Simulation summary

diffusion Monte Carlo predicts that orthorhombic caesium sulfate (at the r2SCAN geometry) has a cohesive energy per atom of 4.24 eV/atom. When Ca3Ga3TaSi2O14 (P321) is measured, a = 8.098, c = 4.977 Å (single crystal, 100 K, single-crystal X-ray diffraction). r2SCANh gives langasite-type CTGS an a of 8.091 Å and a length of lattice vector c of 4.970 Å. Experimentally, KCoF3 (Pm-3m) has a refractive index of 1.475 (at 589 nm). PBEsol+U predicts that perovskite potassium cobalt fluoride (geometry: r2SCAN-rVV10) (remark: on the structure from r²SCAN+rVV10, of the electrons alone, at long wavelengths) has a refraction index of 1.60 and an optical birefringence of 0.000. Measurements on SiS2 (Ibam) find a volume of 24.96 Å³/atom (diffraction). RPBE predicts that orthorhombic silicon disulfide (remark: it relaxed far from the starting structure) has an atomic volume of 40 Å3/atom.